Calculations on GaIn3N7Sc3 in R3m with r2SCAN yield an atomic volume of 11.6 Å³ per atom.
Calculations on tetragonal O3SnTi with r2SCAN yield an atomic volume of 13.2 Å³ per atom.
Calculations on Mo2Ta in Cmcm with OFR2 yield an atomic volume of 16.1 Å³ per atom.
With r2SCAN, we obtain for C54 TiSi2 in Fddd an atomic volume of 14.0 Å³ per atom. In the lab, it shows a volume of 14.14 Å³/atom (diffraction).
Calculations on RuPdSi2 in Pmc21 with HSE06 yield an atomic volume of 13.8 Å³ per atom.
Calculations on La2ZnNiO6 in R-3 with PET-OMat-S (machine-learned potential) yield an atomic volume of 11.9 Å³ per atom.
Calculations on TiMoSi2C4 in P3m1 (at 4 GPa) with PBEsol yield an atomic volume of 11.3 Å³ per atom.
Calculations on YPd2As2 in P-3m1 with PBEsol yield an atomic volume of 19.1 Å³ per atom.
With MS0, we obtain for FeS2Tl in C2/m (remark: not the ground state; doubtful) an atomic volume of 22.7 Å³ per atom. In experiments on it, the volume is 23.69 Å³/atom (diffraction).
Calculations on Zr2InZn in P4/mmm with LDA yield an atomic volume of 18.9 Å³ per atom.
With PBEsol, we obtain for LuN2Sc in R3m an atomic volume of 12.1 Å³ per atom.
Calculations on SrEuCu2As2 in P-3m1 with PET-OMat-S (machine-learned potential) yield an atomic volume of 22.0 Å³ per atom.